PBEsol predicts that Al2Cu3(001) surface in C2/m, #12 (thickness t = 8.6 Å) has a calculated band gap of 0.00 eV. When bulk Al2Cu3 (δ) is measured, the band gap is 0 eV (metallic, no gap).

PBEsol predicts that the (110) surface of zinc-blende CdS in F-43m (10.4 Å film) has an electron affinity of 4.40 eV. Experiment gives CdS (P63mc) an electron affinity of 4.8 eV (single crystal, photoemission).

PBE gives the (10-10) surface of Nb2CN in R-3m (3.6 Å film) a work function of 3.25 eV.

RPBE gives InBP2(11-20) surface in R3m, #160 (thickness t = 7.4 Å) an ionization potential of 4.90 eV.